Calculated properties

Formula & Space group & measured & Method & V_RPA [Å3/atom] \\
\hline
Li2SO4·H2O & P21 & volume = 10.33 Å³/atom (diffraction) & the RPA on the volume (on r²SCAN's orbitals) & 10.16 \\
ThCo2H6 & P6/mmm & - & the RPA on the volume (on r²SCAN's orbitals) & 7.79 \\
sulvanite-type Cu3TaTe4 & - & - & the RPA on the volume (on r²SCAN's orbitals) & 26.08 \\
HfNbC2 & R-3m & - & the RPA on the volume (on r²SCAN's orbitals) & 11.70 \\
KYC8O8 & P4/mcc & volume = 12.43 Å³/atom (diffraction) & the RPA on the volume (on r²SCAN's orbitals) & 12.12 \\
Ta4ZnB & P4/mcc & - & the RPA on the volume (on r²SCAN's orbitals) & 14.97 \\
KPaO3 & Pm-3m & - & the RPA on the volume (on r²SCAN's orbitals) & 16.61 \\
Ta2Ni2Be15 & R-3m & - & the RPA on the volume (on r²SCAN's orbitals) & 9.01 \\
Ga4SiO8 & C2/m & - & the RPA on the volume (on r²SCAN's orbitals) & 10.46 \\
Na6Be8O11 & P-1 & volume = 10.64 Å³/atom (diffraction) & the RPA on the volume (on PBEsol's orbitals) & 10.40 \\
ThNbC2 & R-3m & - & the RPA on the volume (on r²SCAN's orbitals) & 14.58 \\
Na4OBr2 & I4/mmm & volume = 21.77 Å³/atom (diffraction) & the RPA on the volume (on PBEsol's orbitals) & 21.19 \\
KNa(OH)2 & P2_1/m & - & the RPA on the volume (on PBEsol's orbitals) & 12.55 \\